DFT results

| Crystal | Space group | System | Functional | Mean atomic volume [Å3/atom] | experiment |
|---|---|---|---|---|---|
| alpha-trilithium nitride | - | biaxially strained by +1% in the (0001) plane | GGA-PBE | 11.3 | unstrained Li3N (P6/mmm): volume = 11.36 Å³/atom (diffraction) |
| trigonal Hf3Mo3C2N4 | P-3m1 | - | PET-MAD-S 1.6 (machine-learned potential) | 11.4 | - |
| TiMoCoAl5 | P4/mmm | - | LDA | 14.0 | - |
| rhombohedral zinc tin nitride | R-3m | - | PET-OMat-S (machine-learned potential) | 11.6 | - |
| rhombohedral Sm2YCdZn4 | R-3m | uniaxial strain ∥ [0001]: -3% | PET-OMat-S (machine-learned potential) | 22.1 | - |
| orthorhombic ordered W0.5Mo0.5 | Ama2 | biaxially strained by +1.2% in the (010) plane | GGA-PBEsol | 16.0 | - |
| tetragonal HfZr2Se6 | I4/mmm | - | GGA-PBEsol | 22.9 | - |
| orthorhombic ordered In0.5Al0.5P0.5Sb0.5 | Pmm2 | uniaxial strain ∥ [001]: +2.4% | PET-OMat-S (machine-learned potential) | 28.2 | - |
| beta-gallium monosulfide | P63/mmc | starting from the P63/mmc structure | r²SCAN+rVV10 | 21.6 | volume = 21.57 Å³/atom (diffraction) |
| alpha-elemental tin | Fd-3m | biaxially strained by +1% in the (001) plane | LAK | 38.5 | unstrained Sn (Fd-3m): volume = 34.19 Å³/atom (diffraction) |
| monoclinic ordered TiGe0.5Si1.5 | C2 | - | GGA-PBEsol | 14.3 | - |
| B1 tantalum(IV) carbide | - | - | SCAN | 11.0 | volume = 11.04 Å³/atom (diffraction) |
| Heusler Co2MnGe | - | - | SevenNet-l3i5 (machine-learned potential) | 11.8 | - |
| chalcopyrite silver gallium disulfide | I-42d | biaxially strained by +2% in the (001) plane | PET-OMat-S (machine-learned potential) | 22.3 | unstrained AgGaS2 (I-42d): volume = 21.30 Å³/atom (diffraction) |
| w-BN | P63mc | -1.2% biaxial strain in the (0001) plane | PET-OMAD-S (machine-learned potential) | 5.7 | unstrained BN (F-43m): volume = 5.91 Å³/atom (diffraction) |
| trigonal SbBP2 | P3m1 | - | PET-MAD-S 1.6 (machine-learned potential) | 19.5 | - |
| tetragonal Ba2BiNbO6 | P4/mmm | pressure: 3 GPa | GGA-PBE | 15.8 | - |
| Co6ZnGeC2 | P4/mmm | - | LDA | 9.7 | - |
| half-Heusler ScAuSn | F-43m | - | CHGNet 0.3.0 (machine-learned potential) | 23.1 | volume = 22.04 Å³/atom (diffraction) |
| rhombohedral InAuN2 | R-3m | - | PET-MAD-S 1.6 (machine-learned potential) | 12.6 | - |
| orthorhombic IrNiGeSi | Pmn21 | - | GGA-PBEsol | 13.7 | - |
| Sb2Te3 | R-3m | -3% biaxial strain in the (0001) plane | LDA | 30.5 | unstrained Sb2Te3 (R-3m): volume = 31.24 Å³/atom (diffraction) |
| rhombohedral PbSiGe2 | R3m | uniaxial strain ∥ [1-100]: -3% | PW91 | 27.5 | - |
| orthorhombic ordered Zn0.5Cd0.5SO4 | Amm2 | - | SevenNet-l3i5 (machine-learned potential) | 13.0 | - |